[vdW-DF2] epsilon-iron monosilicide: volume per atom = 11.7 Å3/atom
[DFT (LDA)] cubic disodium tungstate: length of lattice vector a = 8.931 Å [experiment: a = 9.13 Å (298 K, time-of-flight neutron powder diffraction)]
[DFT (r2SCAN)] CsSbSe2 (P21/c): binding energy per atom relative to free atoms = 2.92 eV atom⁻¹
[vdW-DF3-opt2] rock-salt ytterbium monoselenide: elastic constant C33 = 155 GPa, elastic constant C44 = 29.6 GPa, elastic constant C66 = 29.6 GPa
[DFT (r2SCAN)] calcite-type cobalt(II) carbonate: length of lattice vector a = 4.655 Å, cell length c = 14.797 Å [experiment: a = 4.658, c = 14.958 Å (calcite type (cobalticalcite), 299 K, X-ray diffraction)]
[B3LYP] monoclinic K3Ta2AsS11 (#9), based on the r2SCAN crystal structure (remark: it relaxed far from the starting structure): computed minimum direct band gap = 3.27 eV [experiment: optical gap = 2.21 eV (powder, electronic absorption spectroscopy)]
[PBE0] Y3Al5O12 garnet: Debye temp. = 745 K [experiment: Debye temperature = 741 K (from elastic constants)]
[revTPSS] HoVO4 (I41/amd): elastic constant C33 = 315 GPa, elastic constant C44 = 46.4 GPa, elastic constant C66 = 17.2 GPa [experiment: C33 = 310.5 GPa, C44 = 48.5 GPa, C66 = 16.07 GPa]
[r2SCAN with independent particles and HSE06's gap, where absorption reaches 1 per μm] tetragonal platinum monosulfide, based on the r2SCAN crystal structure (remark: by direct transitions alone, 0.48 eV above the indirect gap): computed optical bandgap (E_g^opt) = 2.13 eV [experiment: band gap = 0.64 eV (tetragonal, B17, polycrystal, thermal gap, p-type)]
[revPBE] monoclinic Ca2AlTaO6 (#14): length of lattice vector a = 5.439 Å, lattice constant b = 5.509 Å, cell length c = 9.439 Å, angle β between lattice vectors a and c = 125.07 °
[RPBE] wolframite nickel(II) tungstate: length of lattice vector a = 4.679 Å, lattice constant b = 5.784 Å, cell length c = 4.989 Å, angle β between lattice vectors a and c = 90.20 ° [experiment: a = 4.6, b = 5.666, c = 4.912 Å (powder X-ray diffraction, on the paper's own axes)]
[LAK] chalcopyrite cadmium tin arsenide: longitudinal acoustic velocity (v_L) = 4.00 km/s, transverse sound speed c_T = 2.23 km/s, Debye temp. = 236 K [experiment: transverse speed of sound = 2.06 km/s, Debye temperature = 234.4 K (T to 0 K)]
[vdW-DF3-opt2] pyrite-type manganese disulfide: formation energy per atom = -0.60 eV atom⁻¹ [experiment: formation enthalpy = -223.9 kJ/mol (298 K)]
[mTASK] rock-salt silver(I) fluoride, based on the r2SCAN crystal structure: computed bandgap = 1.26 eV [experiment: band gap = 2.8 eV (4.8 K)]
[revPBE] monoclinic potassium lead chloride (KPb2Cl5) (#14): maximum phonon frequency at Γ with the non-analytical term correction = 214 1/cm
[DFT (r2SCAN)] tetragonal V5Ge3 (#140): formation energy per atom = -0.42 eV atom⁻¹ [experiment: formation enthalpy = -331.8 kJ/mol (tetragonal, 298 K)]